## InGaAsSb [P3m1, no. 156]
PBEsol results
energy of formation: -0.16 eV per atom

## FeNi5 [P4/mmm, no. 123]
RPA@PBEsol results
remark: doubtful: it includes the strain energy of another functional's geometry
energy of formation: 0.00 eV per atom

## Ta2Se5 [C2/c, no. 15]
GW (G0W0@HSE06) results
remark: doubtful
calculated band gap: 0.52 eV

## TiSn3S4Se4 [Pm], +3% uniaxial strain along [010]
rev-vdW-DF2 results
density of states within about 0.4 eV of the Fermi level: 0.327 states/eV per atom
energy relative to the unstrained cell: 5.367 meV/atom
uniaxial stress, positive in tension: 2.218 GPa

## C24H20O4 [P2_1/c, no. 14], at 4 gigapascals
rVV10 results
remark: without LO-TO splitting
top optical phonon: 3192 cm⁻¹

## Hf2Ti2Cd2AlGa [Pmm2], on the lattice of Hf2Ti2In2AlGa
r2SCAN+SOC results
density of states within about 0.4 eV of the Fermi level: 0.845 states/eV per atom

## LaAlS3 [R-3c, no. 167], uniaxially strained by -1.5% along [1-100]
HSE06 results
energy relative to the unstrained cell: 0.529 meV/atom
uniaxial stress, positive in tension: -0.882 GPa

## TbPt4Au [F-43m]
PET-OMat-S (machine-learned potential) results
volume: 18.1 Å³ per atom

## Ga7N3As3Sb [Imm2, no. 44], uniaxially strained by +1% along [100]
PET-MAD-S 1.6 (machine-learned potential) results
volume: 18.0 Å³ per atom

## CdSO4 (anhydrous cadmium sulfate) [C2/c, no. 15]
SevenNet-0 (machine-learned potential) results
volume: 14.8 Å³ per atom
lab value: CdSO4 (Pmn21): volume 12.12 Å³/atom (diffraction)

## C16H8Br8GaS4Se8 [C2/c, no. 15], uniaxially strained by -1% along [001]
HISS results
calculated band gap: 0.00 eV

## C5H5N3O [P-1, no. 2]
rVV10 results
volume: 9.3 Å³ per atom
lab value: volume 9.55 Å³/atom (10 K, diffraction)